Computed values

Q: What does rev-vdW-DF2 give for Zr (space group Fm-3m)?
A: The atomic volume is 22.9 Å^3/atom.
As measured, Zr (Im-3m) has a volume of 23.72 Å³/atom (diffraction).

Q: What does PET-OMAD-S (machine-learned potential) give for InNbP₂O₈ (space group #12)?
A: The atomic volume is 15.7 Å^3/atom.